BaCuBiS₃ in P2₁/m, No. 11, [010] axis strained uniaxially by +0.75%
functional: hybrid DFT (HSE06)
calculated smallest direct gap: 1.852 eV

C2N2 in Pbca
functional: GW (G0W0@r²SCAN)
calculated smallest direct gap: 9.022 eV

GaB₃N₂P₂, sheet, uniaxially strained in-plane by -2%, normal to a shortest lattice vector
functional: GW (G0W0@r²SCAN)
remark: doubtful: the cell may not be fully relaxed
calculated smallest direct gap: 3.814 eV

Na₄SrTe₂F₂ in P4/mmm, No. 123, under 4 GPa pressure
functional: HSE06@PBE
calculated smallest direct gap: 1.041 eV

K₃BiAs₆Se₁₂ in P-3, No. 147
functional: hybrid DFT (HSE06)
calculated smallest direct gap: 2.159 eV

PbHfN₂ in P4/nmm, No. 129, fixed BaHfN₂ cell
functional: HLE17
calculated smallest direct gap: 1.118 eV

Cs₂KRbMg₂Cd₂Sb₄ in Fmm2, No. 42, [100] axis strained uniaxially by -1.2%
functional: M11
calculated smallest direct gap: 4.845 eV

MgSn2I6 in C2/m
functional: GLLB-SC
calculated smallest direct gap: 3.457 eV

Cd₂GaBiO₆ in R3, No. 146, fixed Mg₂GaBiO₆ cell
functional: TPSSh
calculated smallest direct gap: 1.497 eV

NaZn₂AlSe₄ in I-42m, No. 121
functional: hybrid DFT (HSE06)
calculated smallest direct gap: 2.713 eV

Al₂TeS₄ in C2/m, No. 12
functional: DSH
calculated smallest direct gap: 3.111 eV

InAl5As5Sb in Cm, -0.8% uniaxial strain along [010]
functional: hybrid DFT (HSE06)
calculated smallest direct gap: 1.693 eV
energy relative to the unstrained cell: 0.534 meV/atom
uniaxial stress, positive in tension: -0.845 GPa

InAl₃AsSb₃ in Pmm2, No. 25, fixed InAl₃PSb₃ cell
functional: DFT-LDA
calculated smallest direct gap: 0.528 eV

hexagonal LiO, -4.5% (10-10) biaxial strain, out-of-plane dimension fixed
functional: hybrid DFT (HSE06)
calculated smallest direct gap: 4.910 eV
hole mass (harmonic mean over directions): 1.874 m_e
energy relative to the unstrained cell: 24.17 meV/atom
mean in-plane stress, positive in tension: -11.33 GPa
experiment: unstrained LiO (P63/mmc): optical gap = 3.0 eV (powder, 295 K, UV/Vis diffuse reflectance)

C5H8Te3 in C2/c, at 6 GPa
functional: HSE06+D3
calculated smallest direct gap: 0.641 eV
hole mass (harmonic mean over directions): 0.339 m_e

SnSeO in P31, +1% biaxial strain in the (0001) plane, other dimensions held
functional: hybrid DFT (HSE06)
calculated smallest direct gap: 2.335 eV